{"formula": "AlZn3Cd2", "sg": "R-3m", "xc": "PET-MAD-S 1.6 (machine-learned potential)", "E_form [eV per atom]": 0.07}
{"formula": "Br", "sg": "Fmmm", "case": "P = 2 GPa", "xc": "vdW-DF3-opt2", "remark": "without LO-TO splitting", "highest phonon wavenumber at q = 0 (without LO–TO splitting) [cm⁻¹]": 223, "measured": "Br (Cmce) at ambient pressure: highest zone-centre phonon 301 cm⁻¹ (Raman spectroscopy)"}
{"formula": "Zn6S5Te", "sg": "P3m1", "xc": "DFT (PBEsol)", "lowest zone-centre optic mode frequency (negative when imaginary) [cm⁻¹]": 31.39, "isotropic average of the lattice thermal conductivity tensor at 300 K [W/mK]": 11.44, "κ_L (⊥ c, 300 K) [W/mK]": 13.42, "orientation-averaged phonon thermal conductivity at 300 K for isotopically pure material [W/mK]": 12.08}
{"formula": "Zn4As2IBr", "sg": "I-4", "case": "+1.6% biaxial strain in the (100) plane", "xc": "GW (G0W0@HSE06)", "computed minimum direct energy gap [eV]": 2.541}